Calculated properties

We ran r2SCAN+U on FeOF (iron(III) oxyfluoride) [Pmc21, #26] and found that its compression modulus is 59 GPa.
When Sc7HfV7O28(CO4) [Cm] is calculated with r2SCAN meta-GGA, the compression modulus is 165 GPa.
We ran r2SCAN meta-GGA on BaCaMg4N4 [P-3m1, #164] and found that its compression modulus is 101 GPa.
We ran r2SCAN meta-GGA on FeRh2Zn [P4/mmm, #123] and found that its compression modulus is 208 GPa.
When CuTcO4 [R-3, #148] is calculated with r2SCAN+U+rVV10, the compression modulus is 15 GPa.
We ran r2SCAN meta-GGA on Pr2IrAg [P21/m, #11] and found that its compression modulus is 63 GPa.
When Ta3Ga2B4 [Immm] is calculated with r2SCAN meta-GGA, the compression modulus is 224 GPa.
We ran r2SCAN meta-GGA on Cd8Zn24OTe31 [R3m, #160] and found that its compression modulus is 48 GPa.
We ran r2SCAN meta-GGA on Ni3Ir2P3 [I4/mmm, #139] and found that its compression modulus is 191 GPa.
We ran r2SCAN meta-GGA on Ag3Ge2Si3P6 [I-43m, #217] and found that its compression modulus is 80 GPa.
We ran r2SCAN+rVV10 on In27Bi25O [P1, #1] and found that its compression modulus is 34 GPa.
When ScTiCN [P4/nmm, #129] is calculated with r2SCAN meta-GGA, the compression modulus is 232 GPa.
We ran r2SCAN meta-GGA on BeCN2 [Cmc21, #36] and found that its compression modulus is 201 GPa.
We ran r2SCAN+U on delafossite copper aluminum dioxide [R-3m, #166] and found that its compression modulus is 185 GPa. When it is measured, the bulk modulus is 200 GPa (high-pressure X-ray diffraction).
When YbPtInGa [Cmc21] is calculated with r2SCAN meta-GGA, the compression modulus is 88 GPa.
We ran r2SCAN meta-GGA on Sc2Si2S7 [P21/c, #14] and found that its compression modulus is 63 GPa.